{"compound": "Cu2MnSiSSe3", "space_group": "Cm", "method": "PET-OMat-S (machine-learned potential)", "G_Hill [GPa]": 26.46, "Young's modulus E in the Hill approximation [GPa]": 70.03, "ν (Hill average)": 0.323, "v_L (polycrystal) [km/s]": 4.638, "transverse acoustic velocity v_T in polycrystalline form [km/s]": 2.369, "θ_D^el [K]": 286.0}
{"compound": "Cs2AlGaC4O12", "space_group": "P-1, No. 2", "system": "[100] axis strained uniaxially by +2%", "method": "DFT (LDA)", "calculated minimum direct band gap [eV]": 3.977}
{"compound": "Pb2AlNbO6", "space_group": "Fm-3m, No. 225", "method": "DFT-PBEsol", "remark": "without LO-TO splitting", "highest Γ-point phonon frequency [cm-1]": 806}
{"compound": "ZrNi2Si2", "space_group": "I4/mmm, No. 139", "method": "DFT-PBEsol", "C33 [GPa]": 293.3, "C44 [GPa]": 103.5, "ν (Hill average)": 0.296, "v_L (polycrystal) [km/s]": 6.790, "transverse acoustic velocity v_T in polycrystalline form [km/s]": 3.657, "θ_D^el [K]": 511.5}
{"compound": "In5GaN3Sb3", "space_group": "Pmm2, No. 25", "method": "DFT-r2SCAN", "D(E) averaged from about 0.4 eV below to about 0.4 eV above E_F [states/eV per atom]": 0.285}
{"compound": "Hf3Rh2PdAl3", "space_group": "P-62m, No. 189", "system": "(0001) in-plane biaxial strain of -1%", "method": "mBEEF", "D(E) averaged from about 0.2 eV below to about 0.2 eV above E_F [states/eV per atom]": 0.438}
{"compound": "pyrochlore In2Si2O7", "method": "DFT-HSE06", "calculated minimum direct band gap [eV]": 4.293}
{"compound": "ScO2", "space_group": "C2/m, No. 12", "system": "(001) in-plane biaxial strain of +1.2%", "method": "DFT-PBEsol", "volume [Å³ per atom]": 10.5}
{"compound": "VCo3", "space_group": "P63/mmc", "system": "+1.5% biaxial strain in the (0001) plane", "measured": "unstrained VCo3 (P6/mmm): volume 11.21 Å³/atom (diffraction)", "method": "DFT-PBEsol", "volume [Å³ per atom]": 10.6}
{"compound": "MgSnO3", "space_group": "Cmcm, No. 63", "method": "DFT-PBEsol", "remark": "doubtful", "hole conductivity effective mass (directional harmonic mean) [m₀]": 2.129}
{"compound": "Hg3S2Se", "space_group": "P63mc, No. 186", "system": "same cell size and shape as Cd3S2Se", "method": "DFT-r2SCAN", "calculated VBM–CBM gap [eV]": 0.00}
{"compound": "Pb2AlBiO6", "space_group": "Fm-3m, No. 225", "method": "DFT-PBEsol", "volume [Å³ per atom]": 12.7}
{"compound": "Ba6MgAu", "space_group": "I4/mmm, No. 139", "method": "PET-OMat-S (machine-learned potential)", "bulk modulus B_0 [GPa]": 11}
{"compound": "MnRhCoAl", "space_group": "P-43m, No. 215", "method": "DFT-PBEsol", "relative energy vs. F-43m ordering [meV/atom]": 43.80, "ν (Hill average)": 0.293, "v_L (polycrystal) [km/s]": 6.364, "transverse acoustic velocity v_T in polycrystalline form [km/s]": 3.446, "θ_D^el [K]": 495.4}
{"compound": "Ba2LuRuO6", "space_group": "P4/mmm", "system": "on the lattice of Sr2LuRuO6", "method": "vdW-DF2", "remark": "doubtful", "spin polarization near the Fermi level [%]": 46.42}
{"compound": "Pt4NiCu5", "space_group": "P4/mmm, No. 123", "system": "(001) in-plane biaxial strain of +1%", "method": "TM", "remark": "doubtful", "D(E) averaged from about 0.2 eV below to about 0.2 eV above E_F [states/eV per atom]": 1.001, "spin polarization near the Fermi level [%]": -23.89, "largest atomic spin magnetic moment [μ_B]": 0.332}
{"compound": "In2SnS", "space_group": "I-42d", "method": "MACE-MPA-0+D3(BJ) (machine-learned potential)", "G_Hill [GPa]": 12.89, "Young's modulus E in the Hill approximation [GPa]": 35.63, "C11 [GPa]": 59.68, "C12 [GPa]": 47.69, "C13 [GPa]": 42.55, "C33 [GPa]": 65.96}
{"compound": "Y4PtGa3", "space_group": "Imm2, No. 44", "method": "PET-MAD-S 1.6 (machine-learned potential)", "formation energy from the elements [eV atom⁻¹]": -0.92}
{"compound": "Ar", "space_group": "R-3m, No. 166", "method": "r2SCAN+D3(BJ)-ATM", "volume [Å³ per atom]": 37.3}
{"compound": "ordered NbSn1.5Ge0.5", "space_group": "Fdd2, No. 43", "method": "HISS+SOC", "D(E) averaged from about 0.4 eV below to about 0.4 eV above E_F [states/eV per atom]": 0.393}
{"compound": "Ca3ScNSb2", "space_group": "Immm, No. 71", "system": "[010] axis strained uniaxially by -0.5%", "method": "MACE-MPA-0 (machine-learned potential)", "elastic strain energy [meV/atom]": 0.176, "uniaxial stress (+ tensile, − compressive) [GPa]": -0.459}
{"compound": "C20H14N4", "space_group": "P-1, No. 2", "system": "at a pressure of 6 GPa", "method": "SCC-DFTB+LJ (tight binding)", "calculated minimum direct band gap [eV]": 2.190}
{"compound": "KAg2PCl6", "space_group": "R3", "system": "+3% biaxial strain in the (0001) plane", "method": "DFT-HSE06", "calculated minimum direct band gap [eV]": 3.916, "elastic strain energy [meV/atom]": 1.193, "average in-plane stress (tensile positive) [GPa]": 0.231}
{"compound": "Cd2SiTe4", "space_group": "I-42m, No. 121", "method": "AM05", "C33 [GPa]": 29.30, "C44 [GPa]": 18.84, "ν (Hill average)": 0.274, "v_L (polycrystal) [km/s]": 2.721, "transverse acoustic velocity v_T in polycrystalline form [km/s]": 1.518, "θ_D^el [K]": 155.2}
{"compound": "MgSc2SnO6", "space_group": "P-3m1, No. 164", "method": "evGW0@r2SCAN", "calculated VBM–CBM gap [eV]": 2.89}
{"compound": "Co3AuSn6", "space_group": "R-3m, No. 166", "method": "DFT-HSE06", "calculated VBM–CBM gap [eV]": 0.00}
{"compound": "YbGa2Al2", "space_group": "I4/mmm, No. 139", "method": "DFT-PBEsol", "formation energy from the elements [eV atom⁻¹]": -0.42}
{"compound": "Ca3Cu7MgZn", "space_group": "R-3m", "system": "R-3m order with 0% unlike pairs", "method": "DFT-r2SCAN", "formation energy from the elements [eV atom⁻¹]": -0.10}
{"compound": "MgY2Te4", "space_group": "R-3m, No. 166", "method": "rev-vdW-DF2", "formation energy from the elements [eV atom⁻¹]": -1.23}
{"compound": "C6H18Cl2N2Pd", "space_group": "C2/m, No. 12", "method": "DFT-HSE06", "calculated minimum direct band gap [eV]": 3.976}
{"compound": "zinc-blende InSb", "space_group": "F-43m", "measured": "formation enthalpy -7.44 kcal/mol (298 K)", "method": "DFT-r2SCAN", "formation energy from the elements [eV atom⁻¹]": -0.24}
{"compound": "FeNi7", "space_group": "P-6m2", "method": "MACE-MPA-0 (machine-learned potential)", "lowest q = 0 optical phonon frequency ν_opt (minus sign if imaginary) [cm-1]": 134.0}